{"compound": "Ir4Cu3Pd", "space_group": "C222", "method": "GGA-PBEsol", "bulk modulus [GPa]": 278}
{"compound": "Sc3Ru2IrAl3", "space_group": "P-62m", "method": "GGA-PBEsol", "bulk modulus [GPa]": 138}
{"compound": "Nb6Mo5Co", "space_group": "Immm", "method": "GGA-PBEsol", "bulk modulus [GPa]": 228}
{"compound": "HfZrSSe3", "space_group": "Cm", "method": "rVV10", "bulk modulus [GPa]": 36}
{"compound": "YBiO2I2", "space_group": "P4mm", "method": "MACE-MPA-0+D3(BJ) (machine-learned potential)", "bulk modulus [GPa]": 37}
{"compound": "FeCo2Pt", "space_group": "P4/mmm", "method": "PET-OMat-S (machine-learned potential)", "bulk modulus [GPa]": 143}
{"compound": "CdZn5Se4Te2", "space_group": "P31m", "method": "r²SCAN", "bulk modulus [GPa]": 57}
{"compound": "Sc4NiCu3", "space_group": "P4/mmm", "method": "GGA-PBEsol", "bulk modulus [GPa]": 103}
{"compound": "CsCaAt3", "space_group": "Cmcm", "method": "PET-MAD-S 1.6 (machine-learned potential)", "bulk modulus [GPa]": 12}
{"compound": "ScTiPd2", "space_group": "P4/mmm", "method": "PET-OMat-S (machine-learned potential)", "bulk modulus [GPa]": 121}
{"compound": "Mg4In2AsPN8", "space_group": "Pm", "method": "r²SCAN", "bulk modulus [GPa]": 152}
{"compound": "Sr2HfTe4", "space_group": "Pbam", "method": "PET-OMAD-S (machine-learned potential)", "bulk modulus [GPa]": 36}
{"compound": "Mg2Zn4SeS4Te", "space_group": "Cm", "method": "MACE-MPA-0 (machine-learned potential)", "bulk modulus [GPa]": 54}
{"compound": "SrPb2Te2Se", "space_group": "Immm", "method": "r²SCAN", "bulk modulus [GPa]": 42}
{"compound": "HfNi4", "space_group": "I4/m", "method": "r²SCAN", "bulk modulus [GPa]": 196}
{"compound": "Sc3CoAl3Sn2", "space_group": "P-62m", "method": "MACE-MPA-0 (machine-learned potential)", "bulk modulus [GPa]": 81}
{"compound": "Ga2AlInTeSeS2", "space_group": "Cm", "method": "PET-OMat-S+D3(BJ) (machine-learned potential)", "bulk modulus [GPa]": 30}
{"compound": "Sc2Se2Te", "space_group": "Immm", "method": "GGA-PBEsol", "bulk modulus [GPa]": 45}
{"compound": "Sr2Ca2Pt2Pd", "space_group": "R3m", "method": "PET-OMat-S (machine-learned potential)", "bulk modulus [GPa]": 45}
{"compound": "BeCd4Se2S3", "space_group": "C2", "method": "r²SCAN", "bulk modulus [GPa]": 62}
{"compound": "TiV3Ru8Ni4", "space_group": "I4/mmm", "method": "PET-OMat-S (machine-learned potential)", "bulk modulus [GPa]": 240}
{"compound": "dibismuth triselenide", "space_group": "Cm", "method": "rVV10", "bulk modulus [GPa]": 37, "experimental value": "Bi2Se3 (R-3m): bulk modulus 32.9 GPa (powder, equation-of-state fit)"}
{"compound": "Au2Ag7", "space_group": "P-31m", "method": "GGA-PBEsol", "bulk modulus [GPa]": 131}
{"compound": "Ag4In", "space_group": "I4/m", "method": "vdW-DF2", "bulk modulus [GPa]": 50}
{"compound": "MoPd5", "space_group": "P-62m", "method": "PET-OMAD-S (machine-learned potential)", "bulk modulus [GPa]": 224}
{"compound": "ZrTiGe", "space_group": "I4/mmm", "method": "PET-OMat-S (machine-learned potential)", "bulk modulus [GPa]": 121}
{"compound": "Sc4Li3AgSe8", "space_group": "I-4", "method": "PET-OMat-S (machine-learned potential)", "bulk modulus [GPa]": 55}
{"compound": "Ta2W4Mo", "space_group": "Cm", "method": "EAM (force field)", "bulk modulus [GPa]": 265}
{"compound": "SrCa3Zn4O8", "space_group": "Pm", "method": "rigid-ion Morse (force field)", "bulk modulus [GPa]": 83}
{"compound": "AgBiSb2Te4", "space_group": "I4/mmm", "method": "MACE-MPA-0 (machine-learned potential)", "bulk modulus [GPa]": 42}
{"compound": "Y3Au2Al", "space_group": "P4/mmm", "method": "PET-MAD-S 1.6 (machine-learned potential)", "bulk modulus [GPa]": 77}
{"compound": "CsNa2TaSeS3", "space_group": "Cm", "method": "MACE-MPA-0 (machine-learned potential)", "bulk modulus [GPa]": 19}